DFT results

formula & space group & case & experiment & functional & remark & result \\
\hline
LiCo2SbSe4 & I-42m, no. 121 & - & - & DFT-PBEsol & - & D(E) averaged from about 0.2 eV below to about 0.2 eV above EF 0.833 states/eV per atom \\
CoIr2Pd3 & R32 & - & - & SevenNet-0 (machine-learned potential) & - & K0 215 GPa \\
BaSrIn4O8 & Pm, no. 6 & under 4 GPa pressure & - & optB88-vdW & - & theoretical min. direct gap 2.340 eV \\
PdFe4Co4Ni & P4mm, no. 99 & - & - & SevenNet-l3i5 (machine-learned potential) & - & ΔHf -0.1 eV/atom \\
GaAl3P4 & Pmm2, no. 25 & - & - & DFT-PBEsol & - & longest Ga–neighbour distance in the first coordination sphere 2.362 Å \\
Ga2Al2BAs5 & P1 & P1 order with 53% unlike pairs & - & DFT (r2SCAN) & - & average volume per atom 21 A^3/atom \\
HfSn3S7Se & R3m, no. 160 & ε_biax = -2.4% in the (0001) plane & - & DFT-PBEsol & - & CBM effective mass 0.38 m0 \\
alpha-perfluoromethane & C2/c, no. 15 & under 2 GPa pressure & - & PBEsol+D3(BJ) & - & CBM effective mass 1.38 m0 \\
Hf9Ni11 & I4/m & at 4 GPa & Hf9Ni11 (I4/m) at ambient pressure: a = 9.79, c = 6.53 Å (XRD) & DFT (r2SCAN) & - & a 9.734 Å; lattice constant c 6.335 Å; volumetric mass density 12.46 g cm⁻³; nearest-neighbor distance averaged over all atoms 2.593 Å; shortest Ni nearest-neighbour distance 2.570 Å; longest Ni–neighbour distance in the first coordination sphere 3.058 Å \\
SrCaMg4Al4N8 & P1, no. 1 & ε_biax = +0.75% in the (001) plane & - & hybrid DFT (HSE06) & - & theoretical energy band gap 3.5 eV \\
ScPt5As & P4/mmm & - & - & HISS & - & D(E) averaged from about 0.2 eV below to about 0.2 eV above EF 0.106 states/eV per atom \\
Pb2HgTe2Cl2 & C2/m, no. 12 & - & - & DFT (LDA) & - & average volume per atom 28 A^3/atom \\
phosphorus(III) fluoride & Ama2, no. 40 & ε_biax = -0.75% in the (100) plane & - & G0W0+BSE & - & exciton binding energy (lowest direct state) 2.829 eV; lowest dipole-allowed exciton energy 7.589 eV; 589 nm refractive index with excitonic contributions included 1.403 \\
wolframite-type gallium orthotantalate & P2/c, no. 13 & ε_biax = +2% in the (001) plane & unstrained GaTaO4 (P2/c): band gap = 4.61 eV (powder, diffuse reflectance) & SG4 & - & theoretical energy band gap 3.5 eV \\
ZrNbMo2Si2 & Pmn2_1, no. 31 & - & - & DFT (r2SCAN) & - & θD from the mean sound velocity 505.9 K \\
SrLaCu2Al12 & I4/mmm & - & - & PET-OMAD-S (machine-learned potential) & without LO-TO splitting & highest optical phonon frequency at Γ 398 cm⁻¹ \\
ZrAu3 & Pmmn, no. 59 & ε_biax = +3% in the (010) plane & - & WC & - & D(E) averaged from about 0.2 eV below to about 0.2 eV above EF 0.537 states/eV per atom \\
TiWPt2Al4 & Pmm2, no. 25 & -3% equibiaxial strain in (001), other strain components zero & - & optB88-vdW & - & D(E) averaged from about 0.2 eV below to about 0.2 eV above EF 0.489 states/eV per atom \\
YHfNO2 & I2_12_12_1, no. 24 & - & - & MN15-L & - & harmonic mean of the directional hole effective masses 1.009 m0 \\
Hf2SnS2Se4 & P3m1 & - & - & PET-OMat-S+D3(BJ) (machine-learned potential) & - & second-order elastic constant C44 13.11 GPa; Hill-averaged Poisson ratio 0.239 \\
Na2LiSbSe4 & I-4 & - & - & mBJ & - & CBM effective mass 1.03 m0 \\
TaCo3Al2 & P4/mmm, no. 123 & - & - & RPA@r²SCAN & - & ΔHf -0.4 eV/atom \\
TaMoSi2C4 & P3m1, no. 156 & - & - & PET-OMat-S (machine-learned potential) & - & average volume per atom 12 A^3/atom \\
Pd8Mn & I4/mmm, no. 139 & moments aligned ferromagnetically & - & hybrid DFT (HSE06) & - & theoretical energy band gap 0.0 eV \\